Calculations on YAl₃InN₅ [Imm2, #44] with PBEsol yield a cell volume per atom of 10.4 Å³ per atom.
Calculations on tetragonal SrTiO3 [I4/mcm] (-3.6% biaxial strain in the (001) plane) with PBE (remark: doubtful) yield an electron effective mass of 0.72 m0. When unstrained SrTiO3 (I4/mcm) is measured, the electron mass is 1.5 m_e (single crystal, quantum oscillations).